- MgPt₅Al₄ (P4/mmm, No. 123): r2SCAN-L volume per atom 14.9 Å³ per atom
- Sc₂Ti₃N₄ (P3̄m1, No. 164): r2SCAN (remark: doubtful) density of states within about 0.2 eV of the Fermi energy 0.385 states/eV per atom
- Zr3Rh2PdAlIn2 (Amm2), +2% biaxial strain in the (001) plane, other dimensions held: PBEsol density of states within about 0.2 eV of the Fermi energy 0.555 states/eV per atom, energy relative to the unstrained structure 13.23 meV per atom, average of the two in-plane principal stresses (tension taken as positive) 5.542 GPa
- C₂₂H₁₂N₂O₂S (P1̄, No. 2): rVV10 first-shell O bond distance (max.) 1.458 Å
- Pb₄SSe₂Te (P4/mmm, No. 123): MACE-MPA-0 (machine-learned potential) bulk modulus B 42 GPa
- SrScAg₂Ga₂ (P3̄m1, No. 164), under uniaxial strain of +1.5% in the [0001] direction: HSE06 density of states within about 0.2 eV of the Fermi energy 0.370 states/eV per atom, energy relative to the unstrained structure 1.466 meV per atom, tension-positive uniaxial stress 1.360 GPa
- shandite Co₃Sn₂S₂, (101̄0) plane strained biaxially by -1.5%, remaining dimensions unchanged: PBEsol density of states within about 0.2 eV of the Fermi energy 0.536 states/eV per atom, DOS spin polarization near EF 19.72 %, maximum local spin moment 0.311 μB, energy relative to the unstrained structure 6.821 meV per atom, average of the two in-plane principal stresses (tension taken as positive) -4.822 GPa; vs experiment: unstrained Co3Sn2S2 (rhombohedral shandite, R-3m): ordered moment 0.3 μB (for Co, earlier transport measurements as cited)
- Cs₄Ca₄AsPSb₂ (Aem2, No. 39), at p = 4.5 GPa: r2SCAN a-axis lattice constant 10.07 Å, b lattice parameter 10.08 Å, cell length c 16.20 Å, density 4.208 g cm⁻³, average nearest-neighbor distance ⟨dNN⟩ 3.104 Å, min. Cs–1NN distance 3.516 Å
- β-acetonitrile (C₂H₃N), under uniaxial strain of +4.5% in the [010] direction: HSE06+D3 mean ε_trans -1.139 %
- In₂GaAlO₆ (Cm, No. 8), (010) plane strained biaxially by +1%, remaining dimensions unchanged: SevenNet-0 (machine-learned potential) energy relative to the unstrained structure 2.145 meV per atom, average of the two in-plane principal stresses (tension taken as positive) 2.729 GPa
- AuSn (P4/mmm): rSCAN density of states within about 0.2 eV of the Fermi energy 0.421 states/eV per atom, average electron speed at the Fermi level 12.44 10⁵ m/s
- GaPO4 (P6222): PBEsol me* 0.49 m_e